Computed values

Formula & Space group & System & Theory & Volume [Å³/atom] & experiment \\
\hline
GaAl$_{4}$BN$_{6}$ & P3m1, trigonal & - & SevenNet-0 (machine-learned potential) & 10 & - \\
Hg2SeTe & P3m1 & - & PET-OMat-S (machine-learned potential) & 34 & - \\
zinc-blende CdTe & F-43m & - & GGA-PBEsol & 34 & volume 34.01 Å³/atom (diffraction) \\
HfZrO4 & Pmmn & +1.5% biaxial strain in the (001) plane & r2SCAN meta-GGA & 11 & - \\
Ba$_{2}$SrTi$_{3}$O$_{9}$ & Cm, monoclinic & +1.5% equibiaxial strain in (001) & GGA-PBEsol & 13 & - \\
SCl & Aea2, orthorhombic & - & rev-vdW-DF2 & 26 & - \\
Ga$_{3}$NP$_{2}$ & P3m1, trigonal & - & rSCAN & 17 & - \\
Nb$_{2}$Mo$_{2}$Se$_{5}$S & Pm, monoclinic & +2.4% equibiaxial strain in (001) & PET-OMAD-S (machine-learned potential) & 19 & - \\
NdC3O6H3 & R3m & - & GGA-PBEsol & 10 & volume 10.12 Å³/atom (296 K, diffraction) \\
NbWO$_{4}$ & I$\bar{4}$m2, tetragonal & +1.5% [100] uniaxial strain & DFT-LDA & 11 & - \\
gamma-TiAl & P4/mmm & -1% uniaxial strain along [100] & GGA-PBEsol & 16 & - \\
MgSiO$_{3}$ ilmenite & - & - & GGA-PBEsol & 9 & volume 8.75 Å³/atom (diffraction) \\
Y2Sc2AlInN6 & P2/m & -1.5% biaxial strain in the (001) plane & GGA-PBEsol & 12 & - \\
YNi$_{2}$B$_{2}$ & C2/c, monoclinic & - & GGA-PBE & 12 & - \\
Pt$_{3}$NiGeSi$_{3}$ & Pm, monoclinic & +1% [100] uniaxial strain & MACE-MPA-0 (machine-learned potential) & 15 & - \\
In$_{7}$P$_{5}$As$_{2}$ & R3m, rhombohedral & +1.2% [0001] uniaxial strain & GGA-PBEsol & 26 & - \\
SrLa$_{2}$HfO$_{6}$ & P2$_{1}$/c, monoclinic & - & DFT-LDA & 15 & - \\
NiO & R-3m & - & r2SCAN meta-GGA & 9 & NiO (Fm-3m): volume 9.12 Å³/atom (diffraction) \\
Ga$_{4}$Al$_{2}$P$_{5}$As & Pmm2, orthorhombic & - & GFN1-xTB (tight binding) & 22 & - \\
barium titanium molybdenum oxide (Ba2TiMoO6) & P4/mmm & uniaxial strain ε = -1.2% along [110] & GGA-PBEsol & 13 & - \\
cubic perovskite LaTiO$_{3}$ & - & - & r2SCAN meta-GGA & 12 & volume 12.05 Å³/atom (diffraction) \\
Ca$_{2}$Co$_{2}$O$_{5}$ & Pbam, orthorhombic & - & r2SCAN meta-GGA & 11 & Ca2Co2O5 (Pbcm): volume 11.94 Å³/atom (100 K, diffraction) \\
Al$_{3}$P$_{2}$As & P3m1, trigonal & - & DFT-LDA & 21 & - \\
hexagonal diamond Si & - & +1% equibiaxial strain in (10$\bar{1}$0) & LAK & 21 & unstrained Si (Fd-3m): volume 20.02 Å³/atom (diffraction) \\
Al$_{3}$PAs$_{2}$ & I$\bar{4}$m2, tetragonal & -1.5% [100] uniaxial strain & PET-OMat-S (machine-learned potential) & 22 & - \\
RuTaO4 & Cmmm & - & GGA-PBEsol & 11 & - \\
SnPb$_{3}$S$_{4}$ & Pm$\bar{3}$m, cubic & - & GGA-PBEsol & 25 & - \\
WMoO$_{6}$ & Cmmm, orthorhombic & - & r2SCAN meta-GGA & 15 & - \\
La$_{2}$AlFeO$_{6}$ & P4/mmm, tetragonal & - & GGA-PBE & 11 & - \\
TaWS$_{4}$ & Cm, monoclinic & +1.2% [100] uniaxial strain & PBE+D3(BJ) & 18 & - \\
RhCu$_{2}$Al$_{3}$ & Fmm2, orthorhombic & at 2.5 GPa & PET-OMat-S (machine-learned potential) & 14 & - \\
GaAlNSb & P3m1, trigonal & - & GGA-PBEsol & 19 & - \\